{"compound": "CeNiC2", "space_group": "Amm2", "method": "RPBE", "local spin moment on Ce [Bohr magnetons]": 0.52, "experimental value": "ordered moment 0.25 μB (orthorhombic CeNiC2 type, for Ce, neutron diffraction)"}
{"compound": "CeNi2Al3", "space_group": "P6/mmm", "method": "optB86b-vdW", "local spin moment on Ce [Bohr magnetons]": 0.00}